| Formula | Space group | System | measured | Method | Remark | Result |
|---|---|---|---|---|---|---|
| (111)-oriented L12 PtFe3 surface | - | 8.5 Å film | - | DFT-PBE | - | DOS within ~0.2 eV of EF 1.143 states/eV per atom; spin polarization near EF -77.57 %; max. atomic spin moment ms 2.892 Bohr magnetons |
| (0001)-oriented Fe3Re surface | P6_3/mmc | 8.0 Å film | - | DFT-PBEsol | doubtful | work function 5.27 eV |
| HfPbSrBaO6 | F-43m | - | - | DFT-PBEsol | doubtful: the cell and its end members may not have kept one structure | Ba2PbHfO6–Sr2PbHfO6 mixing energy (Fm-3m endmembers as reference) 2.087 meV atom⁻¹ |
| Ge2SSe | Pmc2_1 | nanosheet, 2 layers | Ge2SSe (alloy, Pnma): ionisation energy = 5.6 eV (XPS) | DFT-HSE06 | doubtful: the step to a band edge, which was taken from another method's bands, may not hold here | ionization potential 5.08 eV |
| Sb2SeTe2 | R3m | nanosheet, 1 layer | - | PBE+D4 | doubtful | electron affinity χ 4.55 eV |
| Nb2CN | P-3m1 | V_N^0 defect (site 2 of 2), 48-atom cell | - | DFT-PBEsol | - | DOS within ~0.4 eV of EF 0.435 states/eV per atom |
| (0001)-oriented alpha-quartz silica surface | - | 5.5 Å film | SiO2 (quartz, P3121): mean surface energy = 0.78 J/m² (powder) | Vashishta (force field) | - | γ_surf 0.36 J m⁻² |
| ZnTiO2Cl2 | Pmm2 | sheet, 3 layers | - | PBE+D3(BJ) | - | cleaving energy 0.25 J m⁻² |